Simulation summary

* CH7F5N6O2S (P-1, no. 2), at 1 GPa: r2SCAN+D3(BJ) wavenumber of the lowest-lying optical phonon at the Brillouin zone centre (negative if imaginary) 44.78 1/cm
* Al6Mn5 (Immm, no. 71): PBEsol density 4.940 g/cm^3, mean nearest-neighbour distance 2.494 angstrom, cell length a 4.096 angstrom, b 5.963 angstrom, length of lattice vector c 12.02 angstrom, average distance from the Al site to its first coordination shell 2.679 angstrom
* Nb2Co3Zn2 (R-3m), spins ferromagnetic: PBEsol transverse sound velocity vt of the polycrystalline aggregate 2.244 km s⁻¹, Debye temperature from elastic constants 315.3 K
* In4N2AsSb (Pmm2, no. 25): LDA density of states N(E) averaged over approximately EF ± 0.2 eV 0.230 states/eV per atom
* Ni2Pd (P-3m1, no. 164), -0.75% biaxial strain in the (0001) plane: PBEsol perpendicular strain ε⊥ along the (0001) normal 0.550 %
* Cu2SrO2 (I41/amd, no. 141): vdW-DF3-opt2 atomic volume 14.5 A^3/atom
* reidite (zirconium orthosilicate) (I41/a, no. 88), at 16 GPa: HSE06 calculated band gap 6.31 eV [measured: ZrSiO4 (amorphous) at ambient pressure: band gap 6.0 eV]
* Pb2HfNbO6 (I4mm): OFR2 density of states N(E) averaged over approximately EF ± 0.2 eV 0.438 states/eV per atom
* SiGe (P-6m2, no. 187), +1.5% biaxial strain in the (10-10) plane: r2SCAN effective mass of electrons 0.34 m_0
* SnZnPt2Ca (P4/nmm, no. 129): HSE06 atomic volume 20.3 A^3/atom
* chalcopyrite ZnGeAs2 (I-42d), at 2 GPa: MACE-MPA-0+D3(BJ) (machine-learned potential) atomic volume 22.0 A^3/atom [measured: ZnGeAs2 (I-42d) at ambient pressure: volume 22.40 Å³/atom (diffraction)]
* MgGeAs2 (I-42d), +2.4% biaxial strain in the (100) plane: PBE0-1/3 calculated band gap 2.46 eV
* MgNi7 (Fm-3m, no. 225), -0.5% biaxial strain in the (001) plane: r2SCAN calculated band gap 0.00 eV
* Ga3Zn (P4/mmm, no. 123), +1.5% uniaxial strain along [110]: rMGGAC (remark: doubtful: the run may have ended in a false, metastable or unconverged electronic or spin state) density of states N(E) averaged over approximately EF ± 0.2 eV 0.371 states/eV per atom, average electron speed at the Fermi level 12.66 10⁵ m/s
* C14H6Br2O2 (P-1, no. 2), at 4 GPa: LDA calculated smallest valence-to-conduction band gap at the same k-point 0.974 eV
* ReRa2NaO6 (Fm-3m, no. 225): MS-PBEl (remark: doubtful) harmonic average of the effective mass of holes over crystal directions 3.604 m_0
* Nb4Mn (I4/m): PBEsol (remark: without LO-TO splitting) highest optical phonon frequency at Γ 257 1/cm
* Fe3Au5 (Cmmm): r2SCAN (remark: doubtful) largest on-site spin moment 3.228 μ_B
* Ir2CoMoV2Si3 (Amm2, no. 38): PBEsol atomic volume 13.2 A^3/atom
* GeCl2F3I (Cmce, no. 64): GW (G0W0@PBEsol) calculated band gap 4.49 eV
* TiVMn2S8 (P-1), P-1 order with 67% unlike pairs: PBEsol+DMFT largest persistent d-electron local moment in the paramagnet 2.936 μ_B, max. instantaneous d moment 3.206 μ_B
* Ag6SrAs2 (P4/mmm, no. 123): HSE06 calculated band gap 0.00 eV
* Ir2SrSiGe (I4mm, no. 107): LDA (remark: doubtful: it includes the strain energy of another functional's geometry) formation energy from the elements -0.81 eV/atom
* Ag4Au4Ge (I4/mmm, no. 139): r2SCAN+SOC (remark: doubtful: it includes the strain energy of another functional's geometry) formation energy from the elements 0.02 eV/atom
* Ga2Mn2S5 (P63/mmc, no. 194): HSE06 (remark: not the ground state) calculated band gap 1.10 eV [measured: Ga2Mn2S5 (P-3m1): band gap 1.58 eV (powder, diffuse reflectance)]
* Al2In3P5 (C2/m, no. 12), -1.2% biaxial strain in the (001) plane: r2SCAN density of states N(E) averaged over approximately EF ± 0.2 eV 0.379 states/eV per atom, strain energy 3.146 meV/atom, average in-plane stress (tensile positive) -2.215 GPa
* Pt2MoSe5Te (Cm, no. 8), +1.5% uniaxial strain along [010]: HSE06 calculated band gap 0.47 eV
* Eu2PBr (R-3m, no. 166), +2% uniaxial strain along [11-20]: r2SCAN net spin moment 3.49 μB per atom
* C14H18Br2At2N2 (P-1, no. 2), +1.5% uniaxial strain along [100]: r2SCAN (remark: doubtful) effective mass of electrons 4.15 m_0
* Cd2As3I (C2/c, no. 15), +1% biaxial strain in the (010) plane: r2SCAN calculated smallest valence-to-conduction band gap at the same k-point 1.487 eV
* copper(II) telluride (P42/mnm, no. 136): HSE06 calculated band gap 0.00 eV
* Al2Cr3MoC2 (P3m1, no. 156), +0.5% biaxial strain in the (10-10) plane: r2SCAN atomic volume 11.6 A^3/atom